First-principles data

r2SCAN predicts that Hf1 La2 Mg1 O6 [R-3] has a theoretical E_gap of 4.95 eV.
HSE06 gives O8 Pb6 Sn1 [Fm-3m] a theoretical E_gap of 0.55 eV.
As measured, Al2 Se3 (α) at ambient pressure has a band gap of 3.1 eV. SCAN gives Al2 Se3 [Pna2_1] (at 1.5 GPa) a theoretical E_gap of 1.44 eV.
PBEsol predicts that CrPt4 [P-1] (-1.2% biaxial strain in the (100) plane) has a theoretical E_gap of 0.00 eV.
HSE06 gives Al1 Sc1 Sn1 Zn1 [Pmmm] a theoretical E_gap of 0.00 eV.
GW (G₀W₀@HSE06) predicts that nitronium nitrate (N2O5) [P63/mmc] (at 2 GPa) has a theoretical E_gap of 6.05 eV.
LDA predicts that Ti5RuFe4 [P4/mmm] has a theoretical E_gap of 0.00 eV.
LDA gives Cu1 Ni1 Pd1 Si3 Y3 [P-6] (+2.4% (0001) biaxial strain, out-of-plane dimension fixed) a theoretical E_gap of 0.00 eV.
HSE06+D3 gives C4H6O2 [Fdd2] (at 2 GPa) a theoretical E_gap of 6.21 eV.
HSE06 gives Co4Ni4N [I4/mmm] (+3.6% uniaxial strain along [001], other dimensions held) a theoretical E_gap of 0.00 eV.
HSE06 predicts that Cs3ScBr6 [Fm-3m] has a theoretical E_gap of 4.80 eV.
PBEsol predicts that Pt1 Ti5 [C2/m] (in the V5Pt lattice) has a theoretical E_gap of 0.00 eV.
HSE03 predicts that Al2 Cd1 O4 [Imma] has a theoretical E_gap of 3.63 eV.
OFR2 predicts that Ag4 Al1 Sc5 [P4/mmm] has a theoretical E_gap of 0.00 eV.
Experimentally, SnSb (alloy, R-3m) has a band gap of 0 eV (metallic, no gap). PBEsol predicts that rock-salt SnSb has a theoretical E_gap of 0.00 eV.
DD-r²SCANH gives BeHgZn3S5 [Imm2] a theoretical E_gap of 2.85 eV.
mBEEF gives Rb1 Te1 [P-62m] (at 1 GPa) a theoretical E_gap of 0.88 eV.
PBEsol predicts that Mn1 S6 Y2 Zr1 [R3] (-1.6% (10-10) biaxial strain) has a theoretical E_gap of 0.66 eV.
Measurements on Bi2 Cl8 Hg3 S2 (C2/m) find a band gap of 3.26 eV (optical measurement). HSE06@PBE predicts that Bi2 Cl8 Hg3 S2 [C2/m] has a theoretical E_gap of 4.02 eV.
LDA (VWN) predicts that Mg2 Mo4 Ni1 Rh5 [I4/mmm] (+2% (001) biaxial strain) has a theoretical E_gap of 0.00 eV.
vdW-DF-cx gives Al5 Cu6 Ta1 [Cmmm] (+2.4% (001) biaxial strain, out-of-plane dimension fixed) a theoretical E_gap of 0.00 eV.
r²SCANh predicts that Ba1 Ni1 O2 [P3_121] (↑↑↓) has a theoretical E_gap of 1.96 eV.
HSE03+SOC gives Ag2 Pd5 Se1 [I4mm] a theoretical E_gap of 0.00 eV.
PBEsol predicts that Mn3 Sn1 [P6_3/mmc] (at 2 GPa) has a theoretical E_gap of 0.00 eV.